Simulation summary

Calculations on Cu2InGaTe4 (I-4) with r2SCAN yield an atomic volume of 29 A^3/atom.
With r2SCAN, we obtain for Pu6In2C (Fm-3m) an atomic volume of 25 A^3/atom.
Calculations on Ho5Ni2Sb (I4/mcm) with r2SCAN yield an atomic volume of 24 A^3/atom. When it is measured, the volume is 23.85 Å³/atom (diffraction).
Calculations on NaBiF4 (P4/mmm) with r2SCAN yield an atomic volume of 14 A^3/atom.
With r2SCAN+rVV10, we obtain for Ta2Cu (I4/mcm) an atomic volume of 16 A^3/atom.
Calculations on the nickel boride NiB₄ (R3̄m) with r2SCAN yield an atomic volume of 7 A^3/atom.
With r2SCAN, we obtain for the yttrium thorium nitride YThN₂ (P4/mmm) an atomic volume of 16 A^3/atom.
With r2SCAN, we obtain for ordered BeSnSb₀.₅P₁.₅ (C2) an atomic volume of 22 A^3/atom.